With r2SCAN+rVV10, we obtain for a neutral Zr vacancy (15-fold site) in Zr10NiSnSb4 [C2] (32-atom cell, from the pure elements) an energy of formation of 2.42 eV.
Calculations on a neutral vacant Al site (next to 6 Al, 2 Cu and 6 Ni) in Al6CuNi4Pt [P4mm] (24-atom cell, from the pure elements) with r²SCAN yield an energy of formation of 2.51 eV.
Calculations on a Sc atom occupying an Y lattice site in In3AuNi2Y3 [P31m] (1 in 9) with r²SCAN yield a density of electronic states g(E) within roughly 0.4 eV on either side of the Fermi level of 0.584 states/eV per atom.
Calculations on the (010) surface plane of K2CsCl3 [Immm] (13.1 Å film) with r²SCAN yield an E_vac − E_VBM of 6.27 eV.
With r2SCAN+D3(BJ)-ATM, we obtain for AlMo [Fd-3m] a cell volume per atom of 14.8 Å³ per atom.
Calculations on the (010) surface plane of NiY2Ge [P2_1/m] (8.2 Å film) with GGA-PBEsol yield a WF of 3.33 eV.
Calculations on Zn2Ag3La [P6_3/mmc] with GGA-PBEsol yield an elastic modulus C33 of 89.68 GPa, an elastic modulus C44 of 18.93 GPa, a Poisson's ratio ν_H in the Hill approximation of 0.379, a polycrystalline longitudinal sound velocity of 3.586 km s⁻¹, a transverse acoustic velocity v_T in polycrystalline form of 1.586 km s⁻¹ and an elastic Debye temperature θ_D of 197.8 K.
With DD-r2SCANH, we obtain for SnNiF6 [R-3] a calculated widest band gap in the vicinity of the Fermi level of 8.168 eV, a calculated energy gap between occupied and unoccupied states of 8.168 eV and a highest spin moment of any atom of 1.852 Bohr magnetons.
With WC, we obtain for MgK2GeS4 [I-42m] a directionally averaged hole effective mass (harmonic mean) of 1.628 m_0.
Calculations on Ir2HfSc2 [P-3m1] with DFT-LDA yield a density of electronic states g(E) within roughly 0.4 eV on either side of the Fermi level of 0.617 states/eV per atom.
Calculations on a Na atom occupying a Cu lattice site in 2H-CuScO2 [P6_3/mmc] (1 in 8) with GGA-PBEsol yield a calculated widest band gap in the vicinity of the Fermi level of 2.216 eV and a calculated energy gap between occupied and unoccupied states of 2.216 eV. Measurements on undoped CuScO2 (3-layer polytype, R-3m) find an optical gap of 3.88 eV (powder, UV-vis absorption spectra).
Calculations on a neutral vacant O site (site 6 of 8) in NbHf2TiO8 [Pmm2] (24-atom cell) with optB88-vdW yield a density of electronic states g(E) within roughly 0.4 eV on either side of the Fermi level of 0.251 states/eV per atom.